Calculated properties

BeSi3B21P3 (Pm) / r²SCAN / B0: 181 GPa
scheelite HfGeO4, temperature: 300 / r²SCAN / phonon thermal conductivity along the c axis at room temperature from r2SCAN Boltzmann transport calculations: 9.62 W/(m K)
NiO (Fm-3m), temperature: 300 / r2SCAN+U (remark: without scattering by spins) / maximum directional κL at room temperature from the r2SCAN+U phonon Boltzmann transport equation: 41.90 W/(m K) / orientation-averaged κph at room temperature with all elements monoisotopic (Boltzmann transport, r2SCAN with a Hubbard U correction): 43.61 W/(m K) / κph,a (300 K, r2SCAN+U BTE): 41.90 W/(m K) / r2SCAN+U phonon thermal conductivity in the b direction at room temperature from the Boltzmann transport equation: 41.90 W/(m K) / κph ∥ c (300 K, BTE, r2SCAN with Hubbard U): 41.90 W/(m K) [expt.: thermal conductivity 0.37 W/(cm K) (single crystal, 310 K), thermal conductivity 30 W/(m K) (300 K)]
CuCr2P2N5 (Cmc21) / HSE / theoretical direct gap Eg^dir: 1.98 eV
In2AsTe4 (R-3m) / rVV10 / volume per atom: 31.6 Å³/atom
HfMg4S6 (C2/m) / HSE / theoretical direct gap Eg^dir: 3.15 eV
Ni2HfCaSb2 (P-4m2), temperature: 300 / r²SCAN / phonon thermal conductivity along the c axis at room temperature from r2SCAN Boltzmann transport calculations: 5.03 W/(m K)
La3AlTiS7 (P63) / an independent-particle absorption spectrum (r2SCAN, shifted to HSE06's gap) / theoretical optical absorption edge minus bandgap: 0.04 eV / birefringence (λ = 589 nm): 1.039 / n at 589 nm: 2.43
TiPbRb4O6 (C2/m) / r2SCAN+U / theoretical direct gap Eg^dir: 2.37 eV
Rb2NpO4 (I4/mmm) / r2SCAN+U / E_f: -2.65 eV/atom
Ba2Si3O8(101) slab (P21) / r²SCAN / surface formation energy: 0.99 J m-2
Al2Si2O7 (C2/c), temperature: 300 / Boltzmann equation in the hybrid HSE06 / mean phonon thermal conductivity at room temperature from Boltzmann transport with the HSE06 hybrid functional: 22.00 W/(m K) / min. principal κL (300 K, BTE, HSE06): 20.29 W/(m K) / lattice thermal conductivity anisotropy ratio κ_max/κ_min at room temperature (BTE, HSE06): 1.19 / phonon ⟨Γ/ω⟩ at room temperature (HSE06, BTE): 0.75 % / coherence fraction κC/κL at room temperature (HSE06, BTE): 2.52 %
Cu3Ag3Sn4Ge6P12 (R3m) / HSE / E_f: -0.07 eV/atom
Mg2B2O (R-3m) / DFT-LDA / volumetric mass density: 3.10 g/cm3 / E_hull (compound itself excluded from the hull): 79 meV/atom / DOS at EF: 0.14 per eV per atom
InLiTe2 (Pmc21) / r2SCAN+rVV10 / E_f: -0.74 eV/atom
NbTaBaO6 (P2/m) / r2SCANh / E_f: -3.22 eV/atom
Cu2Ge3O8 (C2/m) / r2SCAN+U / volumetric mass density: 5.87 g/cm3 / E_hull (compound itself excluded from the hull): 61 meV/atom
Fe3S (P4/nmm) / r²SCAN (remark: the magnetic order is undecided) / magnetic moment per atom: 2.03 μ_B/atom
PtCuO2 (Pmna), temperature: 300 / r2SCAN+U / 4-phonon to total scattering rate ratio τ_4ph⁻¹/τ_tot⁻¹ for heat-carrying modes (phonon BTE, r2SCAN+U, 300 K): 13.4 % / MFP above which phonons contribute half of κL at room temperature from the Boltzmann transport equation with r²SCAN+U: 197.3 nm
Cd3Li2GeTe3Se3(010) slab (P1) / r²SCAN / surface formation energy: 0.24 J m-2
Nb2BaSi4O14 (Cmm2) / r²SCAN / magnetic moment per atom: 0.00 μ_B/atom
IrAlZnO4 (Imma) / r²SCAN / magnetic moment per atom: 0.00 μ_B/atom
TaAlO4 (I41md), temperature: 300, grain: 20 / HSE / maximum directional lattice thermal conductivity κ_lat at room temperature (BTE with HSE06 force constants): 11.08 W/(m K) / isotopically pure mean κL at room temperature (HSE06, BTE): 10.85 W/(m K) / four-phonon scattering fraction for heat-carrying phonons at room temperature (BTE, HSE06): 4.6 % / thermal-conductivity-weighted median phonon mean free path at room temperature from HSE06 BTE calculations: 40.6 nm / κ_lat (a axis, 300 K, HSE06 BTE): 11.08 W/(m K) / κL along b at room temperature (BTE, HSE06): 11.08 W/(m K) [expt.: TaAlO4 (C2/m): thermal conductivity 3.9 W/(m K) (polycrystal, 94.5% dense, 298 K, laser flash with DSC heat capacity)]
Sn2Sb2Se5 (P-3m1), temperature: 900, bands: hse06, carriers: holes, doping: 19 / r2SCAN's bands fitted to HSE06's (with spin-orbit coupling) / Eg of the adopted band structure in HSE06 with spin-orbit interaction: 0.41 eV
MnAl2O4 (Fd-3m), temperature: 300 / Boltzmann equation in PET-OMat, on a structure that the potential relaxed and DFT didn't / coherence fraction κC/κL at room temperature (MLIP, BTE): 7.00 % / four-phonon scattering rate normalized to the total rate for heat-carrying phonons at room temperature (BTE with MLP force constants): 3.0 % / phonon mean free path at 50% cumulative lattice thermal conductivity at room temperature (BTE, machine-learning potential): 34.2 nm / 300 K lattice thermal conductivity (LTC) along a from the Peierls–Boltzmann equation using a machine-learned potential: 13.06 W/(m K) / BTE-calculated LTC along the b axis at room temperature using a machine-learning force field (MLFF): 13.06 W/(m K) / c-axis lattice thermal conductivity at room temperature from the Boltzmann transport equation with a machine-learned potential: 13.06 W/(m K)
Cu3Ni5Mn2Gd2 (Cmcm) / phonons alone in PBEsol, with the spins held in order, at 300 K / phonon-limited electron mean free path at room temperature: 10.0 nm / electron-phonon resistivity ρe-ph at room temperature: 27.12 μΩ·cm
Bi5Rb11O12 (Cm) / r2SCAN+rVV10 / rigidity modulus: 14 GPa / Young's modulus (Y): 35 GPa
BeNiY2Si2 (Pmm2), spin-orbit: if heavy / linear response in r2SCAN / electron-phonon interaction constant λ: 0.34
In6Hg3P5S4 (I-4m2) / r2SCAN+rVV10 / theoretical energy band gap: 0.00 eV
TiLa3O6 (Cmc21) / r2SCAN+U / theoretical energy band gap: 0.96 eV
Ga4GeN5(231) slab (I-4) / r2SCAN+rVV10 / surface formation energy: 1.17 J m-2
Ni3Zn2O8 (P4332) / r2SCAN+U / E_f: -0.98 eV/atom